Calculated properties

## Ga3AlAs4 in P-4m2, +2% biaxial strain in the (001) plane, other dimensions held
r²SCAN+D3(BJ) results
remark: without LO-TO splitting
ω_max(Γ): 372 cm-1

## FeAl₂O₄ in I4₁/amd
PBE+U results
formation energy from the elements: -2.91 eV/atom
experiment: FeAl2O4 (Fd-3m): formation enthalpy -1995.3 kJ/mol (298 K)

## Zr₄Cr₃N₇ in C2/m
HSE03 results
calculated band gap: 0.00 eV

## NiAl₂ in P2₁/m
DFT-r2SCAN results
D(E) averaged from about 0.2 eV below to about 0.2 eV above EF: 0.438 states/eV per atom

## CuCdVO4 in Cmcm
DFT-r2SCAN results
net magnetic moment μ: 0.00 μB/atom

## ordered ZrS₁.₂₅Se₀.₇₅, 2D slab, +0.8% in-plane biaxial strain
DFT (LDA) results
ionization energy: 6.17 eV

## TaMoN₂ in P6̄m2
RPBE results
D(E) averaged from about 0.2 eV below to about 0.2 eV above EF: 0.409 states/eV per atom

## BN in P6̄m2
rev-vdW-DF2 results
bulk modulus K: 140 GPa
experiment: BN (cubic, F-43m): bulk modulus 369 GPa

## SnWSe₄, 2D slab
r²SCAN+rVV10 results
D(E) averaged from about 0.2 eV below to about 0.2 eV above EF: 0.291 states/eV per atom

## Sn3S2Se in I4/mmm, on the lattice of Pb3S2Se
DFT-PBEsol results
mean distance to the closest neighbouring atom: 2.918 angstrom
avg. NN distance at the Sn site (6 neighbors): 2.986 angstrom

## Fe₂PtPd in P4/mmm, ferromagnetic
DFT-PBEsol results
formation energy from the elements: -0.12 eV/atom

## GeGa₂Te₄ in R3̄m, -1.5% axial strain in the [0001] direction
optB86b-vdW results
D(E) averaged from about 0.2 eV below to about 0.2 eV above EF: 0.432 states/eV per atom

## ScAl₃O₆ in R3̄
DFT-PBEsol results
remark: without LO-TO splitting
ω_max(Γ): 709 cm-1

## Hf₂VS₆ in C2/m, +3.6% biaxial strain in (010), no Poisson relaxation
PBE+D3(BJ) results
remark: doubtful
total energy per atom referenced to zero strain: 14.49 meV atom⁻¹

## sinoite (Si₂N₂O), -2% axial strain in the [100] direction
PET-MAD-S 1.6+D3(BJ) (machine-learned potential) results
remark: without LO-TO splitting
ω_max(Γ): 1089 cm-1

## ordered Y₃Sc₀.₅In₀.₅N₄ in C2/m
DFT (LDA) results
volume per atom: 13.4 Å3/atom

## Y₂ZnSe₄ in P3m1, at p = 1.5 GPa
DFT-PBE results
calculated band gap: 0.37 eV

## Ti₄CoAl₇ in Imm2, ε_biax = -4.5% in the (001) plane
EAM (force field) results
volume per atom: 16.2 Å3/atom

## In2SeS, sheet
HSE06@PBE results
calculated minimum direct band gap: 2.642 eV

## Ba₃ZrSn₂O₉ in P4/mmm
DFT-HSE06 results
calculated band gap: 3.21 eV

## ordered Sc₀.₂₅In₀.₂₅Al₀.₅N in P4/mmm
DFT-PBEsol results
remark: doubtful
conduction-band effective mass: 0.26 m_e

## Cu2GaAlO4 in P2/m, at 10 GPa
DFT-HSE06 results
calculated minimum direct band gap: 3.108 eV

## W₂B in Pbcn
PET-OMat-S (machine-learned potential) results
formation energy from the elements: -0.10 eV/atom
experiment: W2B (I4/mcm): formation enthalpy -87 kJ/mol (single crystal)

## Ga₂AlAs₃ in Imm2
DFT (LDA) results
harmonic mean of the directional hole effective masses: 0.110 m_e

## ordered In₀.₂₅Al₀.₇₅N in P3m1, at p = 5 GPa
PBE+D3(BJ) results
conduction-band effective mass: 0.32 m_e

## KGaSe₂ in I4̄2d, ε_biax = +0.8% in the (001) plane
DFT-r2SCAN results
total energy per atom referenced to zero strain: 0.625 meV atom⁻¹
mean biaxial stress (tension positive): 0.462 GPa

## Ca₃BN₃ in P4/mmm, uniaxial [100] strain of +2.25%, laterally clamped
DFT-PBEsol results
conduction-band effective mass: 0.35 m_e

## Sr₂CoMnO₅ in Ima2
PBE+U results
volume per atom: 13.8 Å3/atom

## TaWMoN₃ in P3m1, ε_biax = +2% in the (0001) plane
DFT-PBE results
out-of-plane strain ε⊥ for the (0001) orientation: -1.229 %

## Au in Im3̄m
DFT-PBEsol results
volume per atom: 17.0 Å3/atom
experiment: Au (Fm-3m): volume 16.96 Å³/atom (diffraction)

## Sb4SeTe5, sheet, +1% biaxial strain in its plane
DFT-PBE results
mean distance to the closest neighbouring atom: 3.034 angstrom
separation of the outermost nuclei along the surface normal: 7.332 angstrom
smallest first-neighbour distance of selenium: 3.067 angstrom
maximum first-shell bond length around selenium: 3.123 angstrom

## ordered Hf₀.₂₅Zr₀.₂₅Ti₀.₅O₂ in I4̄
DFT-PBEsol results
formation energy from the elements: -3.38 eV/atom